* orthorhombic CsPbBr3 [Pnma]: r2SCAN+rVV10+SOC cell volume per atom 36.8 Å^3/atom; vs experimental value: volume 39.83 Å³/atom (diffraction)
* cubic AgCoP [F-43m]: SCAN+rVV10 E_f 0.13 eV/atom
* monoclinic ZnCdSe2 [Cm], 1 GPa: r²SCAN (remark: without LO-TO splitting) highest phonon wavenumber at q = 0 (without LO–TO splitting) 218 cm^-1
* rhombohedral In3Te4 [R-3m], -0.5% (0001) biaxial strain: LDA cell volume per atom 29.4 Å^3/atom
* CaAuAg3 [I4mm]: r²SCAN computed E_g 0.00 eV
* Zr6Sn2O [P-3m1]: v2-sregTM DOS near E_F (about ±0.2 eV) 0.859 states/eV per atom
* tetragonal Pt4Sn [I4/m]: GGA-PBEsol cell volume per atom 15.9 Å^3/atom
* monoclinic Sr2Hf3S8 [C2/m], 6 GPa: r²SCAN largest S–ligand distance in the first coordination shell 2.889 angstrom, volume strain ε_V -8.649 %
* hexagonal Ba2AgCuAs2 [P-6m2]: GGA-PBEsol cell volume per atom 25.6 Å^3/atom
* tetragonal LaPbO2Br [I4mm], -1% (001) biaxial strain: MACE-MPA-0 (machine-learned potential) cell volume per atom 22.3 Å^3/atom
* Mg3BN3 [P63/mmc], -1.5% uniaxial strain along [1-100]: r²SCAN ε_s 8.7
* tetragonal MnFe2ZnN [P4/mmm], +2% (110) biaxial strain, out-of-plane dimension fixed: PET-OMat-S (machine-learned potential) strain-induced change in total energy 5.859 meV/atom, mean in-plane stress (negative in compression) 4.148 GPa
* rhombohedral YZn2Al [R-3m]: r²SCAN cell volume per atom 19.4 Å^3/atom
* orthorhombic YMn2SnSi [Cmcm]: GGA-PBEsol DOS near E_F (about ±0.4 eV) 0.654 states/eV per atom, near-E_F spin polarization -16.59 %, G_H 44.59 GPa, Young's modulus E in the Hill approximation 118.3 GPa, ω_max(Γ) of the simulation cell 393.8 cm^-1, largest atomic spin magnetic moment 2.052 Bohr magnetons
* HfNbRuZn [I4/mmm]: PET-OMAD-S (machine-learned potential) polycrystalline transverse sound velocity 2.068 km/s, elastic Debye temperature θ_D 273.8 K
* tetragonal GaBP2 [P-4m2], 4 GPa: r2SCAN+rVV10 computed E_g 0.56 eV
* monoclinic GaAlS2Se [Cm]: PET-OMAD-S (machine-learned potential) E_f -0.80 eV/atom
* orthorhombic CaLaPd [Cmcm]: vdW-DF-cx DOS near E_F (about ±0.2 eV) 0.897 states/eV per atom
* monoclinic RbNaAg4Au2S4 [C2/m]: HSE06 computed E_g 2.48 eV
* tetragonal AgBiOSe [P4/nmm]: SevenNet-l3i5+D3(BJ) (machine-learned potential) G_H 25.99 GPa, Young's modulus E in the Hill approximation 70.49 GPa, C11 128.8 GPa, C12 73.40 GPa, C13 59.25 GPa, C33 102.3 GPa
* monoclinic Al2B2As3P [Pm]: AM05 cell volume per atom 17.2 Å^3/atom
* tetragonal K2HgSiSe4 [I-42m], uniaxially strained by +2.4% along [001]: GGA-PBEsol strain-induced change in total energy 3.245 meV/atom, uniaxial stress (+ tensile, − compressive) 1.636 GPa
* trigonal Be4Zn2S3Se3 [P3m1]: PET-OMAD-S (machine-learned potential) G_H 44.03 GPa, Young's modulus E in the Hill approximation 111.1 GPa, C11 135.4 GPa, C12 51.47 GPa, C13 36.68 GPa, C33 179.4 GPa
* LiCuGa2S4 [I-42m]: LDA cell volume per atom 18.4 Å^3/atom
* tetragonal Co2Ni3Ag [P4/mmm], -1.5% (001) biaxial strain: HSE06 magnetic moment 1.07 μB/atom
* hexagonal SrCuP [P63/mmc], lattice parameters set to BaCuP values: PET-MAD-S 1.6 (machine-learned potential) (remark: without LO-TO splitting) highest phonon wavenumber at q = 0 (without LO–TO splitting) 203 cm^-1
* monoclinic K2LiF3 [C2/c]: TASK average electron effective mass 0.69 m_e
* tetragonal Ba2In2O5 [P4/mmm]: HSE06 E_f -2.06 eV/atom
* AgRhSe2 [R-3m]: GGA-PBEsol (remark: without LO-TO splitting) highest phonon wavenumber at q = 0 (without LO–TO splitting) 220 cm^-1
* Sn4PbS2Se3 [Imm2], at 3 GPa: LDA computed E_g 0.00 eV
* RbAlMo2O8 [P-3m1]: r²SCAN calculated density 3.583 g/cm^3, average nearest-neighbor distance 1.872 angstrom, lattice parameter a 5.566 angstrom, c 7.467 angstrom, average of the 12 shortest interatomic distances from the Rb site 3.133 angstrom
* monoclinic Sr6S5Se [C2/m], +1.5% (001) biaxial strain: GGA-PBEsol wavenumber of the lowest-lying optical phonon at the Brillouin zone centre (negative if imaginary) 93.40 cm^-1